Calculated properties

## Al2SiO5 (Cmcm), on the lattice of Al2TiO5
PBEsol results
calculated band gap: 4.54 eV
experiment: unstrained Al2SiO5 (Pnma): band gap 9.1 eV (single crystal, XPS valence edge plus core-level electron energy loss onset)

## In4BSb5 (Imm2)
r²SCAN results
formation energy per atom: -0.02 eV per atom

## Ta2MoAlN2 (P4/nmm)
HSE06 results
volume: 12.1 Å3/atom

## Pt3Ag (P-6m2)
r²SCAN results
volume: 15.7 Å3/atom
experiment: Pt3Ag (Pm-3m): volume 14.83 Å³/atom (diffraction)

## Zr2NiGe (P21/m)
SevenNet-0 (machine-learned potential) results
remark: doubtful: it relaxed to a cell whose proportions differ from the given one's by over 8%; without LO-TO splitting
highest phonon wavenumber at q = 0 (without LO–TO splitting): 208 1/cm

## SrLaYF8 (C2)
PET-MAD-S 1.6+D3(BJ) (machine-learned potential) results
volume: 14.0 Å3/atom

## Hf4ZnCu (P4/mmm)
PBEsol results
formation energy per atom: -0.16 eV per atom

## VGa (Cmcm), +1.5% biaxial strain in the (001) plane
CHGNet 0.3.0 (machine-learned potential) results
energy relative to the unstrained structure: 1.997 meV/atom
average in-plane stress (tensile positive): 1.476 GPa

## Pb7Se2Te5 (C2/m)
PBEsol results
remark: doubtful
electron effective mass: 0.12 mₑ

## W3Ge (P4/mmm)
r2SCAN+SOC results
formation energy per atom: 0.40 eV per atom

## WCuAl2 (I4/mmm)
PBEsol results
B0: 168 GPa

## hcp Ti, -1.2% (10-10) biaxial strain
r²SCAN results
c-axis lattice parameter: 4.579 Å
volumetric mass density: 4.657 g cm⁻³
mean distance to the closest neighbouring atom: 2.835 Å
shortest Ti–neighbor distance in the first coordination shell: 2.835 Å
longest Ti–X distance (X = first-shell neighbor): 2.951 Å
strain along the (10-10) plane normal: 1.071 %
experiment: unstrained Ti (P63/mmc): density 4.5 g/cm³ (298 K); unstrained Ti (hcp, P63/mmc): a = 2.95, c = 4.71 Å

## Ta4Nb (P-1)
AM05 results
density of states within about 0.4 eV of the Fermi energy: 1.369 states/eV per atom

## zinc-blende GaSb (F-43m), +1.5% (110) biaxial strain
HSE06 results
calculated min. direct gap: 0.497 eV
energy relative to the unstrained structure: 4.855 meV/atom
average in-plane stress (tensile positive): 1.765 GPa
experiment: unstrained GaSb (sphalerite, F-43m): band gap 0.7 eV

## Al2AsBi (I-42d)
PET-OMAD-S (machine-learned potential) results
formation energy per atom: -0.13 eV per atom

## SrHfO3 (Imma)
GW (G₀W₀@r2SCAN) results
calculated min. direct gap: 6.033 eV
experiment: SrHfO3 (Pnma): band gap 6.1 eV (film, spectroscopic ellipsometry)